Computed values

Compound  Symmetry  System  experiment  Theory  Remark  Result
vacancy-ordered double perovskite Cs2I6Sn (111) surface  -  20.0 Å film  -  PBEsol+D3  doubtful: it includes the strain energy of another functional's geometry  surface energy σ 0.19 J/m^2
Co6Ir (10-11) surface  R-3  8.3 Å film  -  PET-OMat-S (machine-learned potential)  -  surface energy σ 2.54 J/m^2
C3GeSi4 (010) surface  Cm  6.4 Å film  -  r²SCAN  -  CBM depth below vacuum 4.25 eV
Al2Ga2O8Si  Cm  substitutional Zn impurity at the Al site (6-fold site), 1 in 4  -  GGA-PBE  -  maximum site-projected spin moment 0.163 μ_B
α-Ga  -  -  band gap 0 eV (a metal, no gap)  GGA-PBE  -  calculated band-gap energy 0.00 eV
GeSb2Se2Te2  R3m  sheet, 1 layer  -  rev-vdW-DF2  -  formation enthalpy 0.02 eV atom⁻¹
CdP2Sn (11-20) surface  P3m1  4.2 Å film  CdP2Sn (chalcopyrite, I-42d): electron affinity 4.41 eV  GGA-PBEsol  -  CBM depth below vacuum 4.04 eV
CdHgZn2S4  Cm  (010) surface, 5.9 Å film  -  r²SCAN  doubtful: it includes the strain energy of another functional's geometry  surface energy σ 0.36 J/m^2
HfO8TiZr2  I-4  neutral interstitial Ti, 24-atom cell  -  r²SCAN  -  calculated largest energy gap near the Fermi level 2.439 eV; calculated electronic gap between occupied and empty levels 0.419 eV
Cr2VTe4  C2/m  (001) surface, 6.1 Å film  -  GGA-PBE  -  net magnetization 0.75 Bohr magnetons per atom
BiHf2KO6  Amm2  -  -  HSE06@PBE  -  calculated band-gap energy 5.21 eV
LuNi2Sb2Sc (11-20) surface  R3m  8.6 Å film  -  r²SCAN  -  IP 3.74 eV
rutile SnO2  P42/mnm  (100) surface, 7.2 Å film  -  RPBE+D3  -  surface energy σ 1.23 J/m^2
TiTaN2  P-3m1  -  -  r2SCAN+SOC  -  D(E) averaged from about 0.2 eV below to about 0.2 eV above E_F 0.562 states/eV per atom; Fermi-surface average of v_F 3.464 10⁵ m/s
vacancy-ordered double perovskite Rb2PtCl6  Fm-3m  -  formation enthalpy -1245.6 kJ/mol (298 K)  GGA-PBE  -  formation enthalpy -1.33 eV atom⁻¹
TiZrCN  R3m  Hf substituting for Zr, 1 in 7  -  r²SCAN  doubtful  substitution energy -0.24 eV
BN  P-6m2  sheet, 3 layers  BN (P-6m2): optical gap 5.83 eV (film, 1 layer, UV-vis absorption)  HSE06@PBE  -  calculated band-gap energy 5.75 eV
Ti2VCN2  P3m1  (11-20) surface, 8.9 Å film  -  r²SCAN  doubtful: it includes the strain energy of another functional's geometry  surface energy σ 2.92 J/m^2
NbO8Ti2W  Cm  -  -  PET-MAD-S 1.6 (machine-learned potential)  -  cell volume per atom 12.4 Å^3/atom
Li2NbO6Ta  R3  -  -  GGA-PBE  -  calculated largest energy gap near the Fermi level 3.562 eV; calculated electronic gap between occupied and empty levels 3.562 eV
RhCo  P-6m2  -  -  GGA-PBE  -  lowest q = 0 optical phonon frequency ν_opt (minus sign if imaginary) 148.4 cm^-1
C2NbSi  P63mc  substitutional Ga impurity at the Si site, 25% Ga  -  GGA-PBE  -  D(E) averaged from about 0.4 eV below to about 0.4 eV above E_F 0.334 states/eV per atom
Hf5N6Zr  P31m  neutral vacancy on the N sublattice, 36-atom cell  -  GGA-PBE  -  mean radial displacement of the defect's first coordination shell (positive outward) 0.027 Å; greatest distance moved by any host atom 0.071 Å
Mn2PSbSe6  -  sheet  -  GGA-PBE  -  maximum site-projected spin moment 3.767 μ_B
HfS2Se2Ti  Pm  -  -  rev-vdW-DF2  doubtful  D(E) averaged from about 0.2 eV below to about 0.2 eV above E_F 0.087 states/eV per atom
arsenolamprite (As)  -  sheet, 2 layers  -  r²SCAN  -  IP 4.33 eV
Hg3S2Te  P3m1  (11-20) surface, 6.6 Å film  -  HSE  -  IP 5.81 eV
m-O2Zr  -  neutral vacancy on the O sublattice (4-fold site), 24-atom cell  undoped O2Zr (P21/c): band gap 5.5 eV  HSE06@PBE  -  calculated largest energy gap near the Fermi level 3.198 eV; calculated electronic gap between occupied and empty levels 1.948 eV
CsLiO4Te  I-4  substitutional Mo impurity at the Te site, 1 in 4  -  HSE06@PBE  -  calculated largest energy gap near the Fermi level 4.704 eV; calculated electronic gap between occupied and empty levels 4.704 eV
zinc-blende GaN  F-43m  neutral H interstitial, 32-atom cell  -  GGA-PBEsol  -  greatest distance moved by any host atom 0.183 Å
GeSiN2O  Cm  (010) surface, 6.0 Å film  -  HSE03  -  calculated band-gap energy 2.85 eV
BrCl2CsSc  P4/mmm  -  -  PET-MAD-S 1.6 (machine-learned potential)  -  bulk modulus B 35 GPa